Simulation summary

Q: What does r2SCAN give for KCa₂CuO₂Cl₃ in Pmma?
A: The volume is 19.7 Å³ per atom.

Task: estimate the PBE result for Li₂FeSbO₆ in R3.
Answer: volume 9.7 Å³ per atom

Q: What does PBE give for La2AgAu in Fm-3m?
A: The volume is 27.5 Å³ per atom.

Task: estimate the PBE result for BaNiO₃ (barium nickel oxide) in Pnma.
Answer: volume 13.8 Å³ per atom
In the lab, BaNiO3 (P63mc) shows a volume of 13.20 Å³/atom (diffraction).

Task: estimate the r2SCAN+rVV10 result for LiTiP₂S₆ in C2.
Answer: volume 20.2 Å³ per atom

Task: estimate the r2SCAN result for HgTe in Pm-3n.
Answer: volume 44.5 Å³ per atom
Experimentally, HgTe (F-43m) has a volume of 33.50 Å³/atom (diffraction).

Task: estimate the r2SCAN+D4 result for B₃N₃Cl₆ in R3.
Answer: volume 18.7 Å³ per atom

Q: What does PBE give for Ba₂IrAuGe₂ (barium iridium gold germanide) in P2₁?
A: The volume is 27.4 Å³ per atom.

Task: estimate the r2SCAN result for EuGe₂ (europium germanide) in P-3m1.
Answer: volume 23.8 Å³ per atom

Q: What does r2SCAN give for Li3TlP2 in I-42d?
A: The volume is 18.7 Å³ per atom.

Q: What does optB86b-vdW give for ZrBr₂Cl in C2/m?
A: The volume is 28.4 Å³ per atom.

Q: What does r2SCAN give for Na₃Fe₂S₄ (sodium iron sulfide) in Cm?
A: The volume is 22.3 Å³ per atom.
Experiment gives Na3Fe2S4 (Pnma) a volume of 21.00 Å³/atom (diffraction).

Task: estimate the r2SCAN+rVV10 result for TeI₆ in P2₁/m.
Answer: volume 46.8 Å³ per atom

Q: What does r2SCAN give for the Zr-Ti-Ni compound Zr₅TiNi₃ in Fmmm?
A: The volume is 17.7 Å³ per atom.

Q: What does PBEsol give for the Sc-Co-Zn compound Sc₂Co₆Zn₁₁ in Cm?
A: The volume is 13.4 Å³ per atom.

Task: estimate the r2SCAN result for EuPdSn2 in Cmcm.
Answer: volume 24.2 Å³ per atom

Q: What does r2SCAN+rVV10 give for AgMnF₃ (silver manganese fluoride) in Pnma?
A: The volume is 13.2 Å³ per atom.

Q: What does r2SCAN+rVV10 give for PdPtI₄ (palladium platinum iodide) in P-1?
A: The volume is 33.0 Å³ per atom.

Q: What does PBEsol give for NiPdO₂ (nickel palladium oxide) in R-3m?
A: The volume is 10.4 Å³ per atom.

Task: estimate the r2SCAN+rVV10 result for PbGaTaO6 in P312.
Answer: volume 11.7 Å³ per atom

Q: What does r2SCAN+U give for TlCr₃O₈ (thallium chromium oxide) in C2/m?
A: The volume is 15.2 Å³ per atom.

Task: estimate the r2SCAN result for BaBi₃O₄Te₂ in Amm2.
Answer: volume 22.9 Å³ per atom

Q: What does r2SCAN give for the Sr-Hg-Cd-Pb compound Sr₄HgCdPb₂ in R-3m?
A: The volume is 33.3 Å³ per atom.

Task: estimate the PBE result for Na₃(BF₄)I₂ in I-42m.
Answer: volume 22.7 Å³ per atom